Computed values

| compound | symmetry | case | theory | remark | result | experimental value |
|---|---|---|---|---|---|---|
| rhombohedral Sb2SeTe2 | R3m | - | rev-vdW-DF2 | - | atomic volume 30.6 A^3/atom | Sb2SeTe2 (R-3m): volume = 30.32 Å³/atom (302 K, diffraction) |
| tetragonal GeSi5N8 | I-4 | under biaxial strain of +3% in the (110) plane | GFN1-xTB (tight binding) | doubtful | harmonic average of the effective mass of holes over crystal directions 2.251 m0 | - |
| tetragonal LiZnSb | P4/nmm | under biaxial strain of +1.5% in the (100) plane | rev-vdW-DF2 | doubtful | DOS near E_F (about ±0.2 eV) 0.082 states/eV per atom | - |
| rhombohedral PbSnO2 | R3m | under biaxial strain of -3% in the (0001) plane | DFT-LDA | - | strain energy E_s 13.71 meV per atom; mean in-plane stress (negative in compression) -4.346 GPa | - |
| monoclinic YGaAl4N6 | Cm | - | GGA-PBE | - | m_e* 0.29 m0 | - |
| trigonal InAl2As3 | P3m1 | - | PET-MAD-S 1.6 (machine-learned potential) | - | atomic volume 24.7 A^3/atom | - |
| MgPbO2 | - | two-dimensional structure, biaxial in-plane strain ε = +4% | HSE06@PBE | - | ionization potential (IP) 5.29 eV | - |
| rhombohedral GaAlN2 | R3m | +4.5% [11-20]/[1-100] shear strain | GGA-PBEsol | - | calculated electronic band gap 2.48 eV | - |
| tetragonal Ag2NiSn | P4/nmm | +3% biaxial strain parallel to (110), zero out-of-plane strain | GGA-PBEsol | - | avg. NN distance r_NN 2.738 Å; shortest bond length from Ni to its first coordination sphere 2.630 Å; d_max from Ni to its first coordination shell 3.025 Å | - |
| cubic CaRh2 | Fd-3m | at 7.5 GPa | GGA-PBEsol | - | atomic volume 16.4 A^3/atom | - |
| orthorhombic Ba3ZrTi2O9 | Cmmm | - | r2SCAN meta-GGA | doubtful: it includes the strain energy of another functional's geometry | ΔH_f -3.43 eV per atom | - |
| tetragonal HfFeCo3Ni3 | P4mm | - | DFT-LDA | doubtful: it includes the strain energy of another functional's geometry | ΔH_f -0.14 eV per atom | - |
| orthorhombic Pt2InAs | Pmn21 | - | GGA-PBEsol | - | ΔH_f -0.39 eV per atom | - |
| FeSi-type RuSi | P213 | - | HSE06@PBE | doubtful: the step to a band edge, which was taken from another method's bands, may not hold here | calculated electronic band gap 0.32 eV | band gap = 0.26 eV (electrical transport) |
| orthorhombic KSrVO4 | Pnma | under biaxial strain of -1.5% in the (100) plane | PET-OMAD-S (machine-learned potential) | - | strain energy E_s 2.548 meV per atom; mean in-plane stress (negative in compression) -1.803 GPa | - |
| delta3-MoN | - | under biaxial strain of -3.6% in the (0001) plane | SevenNet-l3i5 (machine-learned potential) | - | strain energy E_s 42.95 meV per atom; mean in-plane stress (negative in compression) -21.26 GPa | - |
| tetragonal CrH2 | I4/mmm | - | r2SCAN meta-GGA | doubtful: it relaxed to a cell whose proportions differ from the given one's by over 8% | magnetization M 0.00 μB/atom | - |
| ZrP2S6 | Fdd2 | +1.2% biaxial strain in the (100) plane | GGA-PBEsol | - | harmonic average of the effective mass of holes over crystal directions 1.514 m0; strain energy E_s 0.817 meV per atom; mean in-plane stress (negative in compression) 0.448 GPa | - |
| orthorhombic KMn3NbO9 | Pmn21 | - | PBE+U | - | ΔH_f -2.11 eV per atom | - |
| BaSrZr2Te6 | P-6m2 | - | GGA-PBE | - | DOS near E_F (about ±0.2 eV) 0.407 states/eV per atom | - |
| HfVSe4 | P2/m | at 4 GPa | PBE+D3(BJ) | - | atomic volume 19.8 A^3/atom | - |
| trigonal Cd2HgS2Se | P3m1 | under biaxial strain of +0.8% in the (0001) plane | Stillinger-Weber (force field) | - | strain energy E_s 1.288 meV per atom; mean in-plane stress (negative in compression) 0.971 GPa | - |
| WMoS3Se | P3m1 | -1.5% biaxial strain in the (0001) plane | MACE-MPA-0+D3(BJ) (machine-learned potential) | - | atomic volume 18.0 A^3/atom | - |
| monoclinic Hf3S2Se2Te2 | C2/m | - | rev-vdW-DF2 | - | atomic volume 26.6 A^3/atom | - |